Simulation summary

Compound, Space group, System, Functional, Result, expt.
monoclinic BiNi2Te3, No. 12, -, r2SCAN+rVV10, interband ε2 (0.5 eV) 76; interband ε2 (0.75 eV) 50; interband ε2 (1 eV) 40; interband ε2 (1.25 eV) 32; interband ε2 (1.5 eV) 29; interband ε2 (2 eV) 22, -
YCu4Zn8, I4/mmm, -, r²SCAN, states at the Fermi level 0.41 per eV per atom, -
hexagonal Hf6ZnSn2, No. 189, -, r²SCAN, states at the Fermi level 0.69 per eV per atom, -
monoclinic UH2Br2, No. 12, -, r2SCAN+rVV10, quadrupole coupling size (Br) 39.4 MHz; highest NQR line (Br) 19.8 MHz, -
K3TlBi2S6, C2/m, -, r2SCAN+rVV10, distance to the next valence band 0.03 eV, -
orthorhombic Sr2Ag5Zn4, No. 69, -, r²SCAN, states at the Fermi level per eV per atom of its element (Sr 4d) 0.55; states at the Fermi level per eV per atom of its element (Ag 4d) 0.040; states at the Fermi level per eV per atom of its element (Zn 3d) 0.005, -
tetragonal ScCoSn4, No. 140, 119Sn Mössbauer resonance, r²SCAN, isomer shift against CaSnO3 or SnO2 (Sn) 2.18 mm/s; quadrupole splitting (Sn) -0.81 mm/s; field gradient Vzz (Sn) 8.69 ×10²¹ V/m²; field gradient's asymmetry (Sn) 0.91, -
La3ZrN4, Cmmm, -, r²SCAN, "electrons per atom (filled shells, N 2p) 4.0; band centre from the Fermi level (filled shells, N 2p) -2.78 eV", -
bixbyite aluminum(III) oxide, -, -, r²SCAN, volume 8.8 Å³/atom, Al2O3 (R-3c): volume 8.53 Å³/atom (diffraction)
tetragonal strontium nitride fluoride, No. 141, -, r²SCAN, nearest neighbours (Sr–N) 2.52 Å; nearest neighbours (Sr–F) 2.64 Å, -
monoclinic KPbB5O9, No. 14, -, r²SCAN, shear modulus 23.6 GPa; Young's modulus 56.0 GPa; Poisson ratio 0.18; density 3.80 g/cm³; hydrostatic bulk modulus 26.2 GPa; universal anisotropy index 1.9, -
monoclinic Mo3Al8, No. 12, -, r²SCAN, mean Bader charge (Mo) -2.52 e; mean Bader charge (Al) 0.95 e, -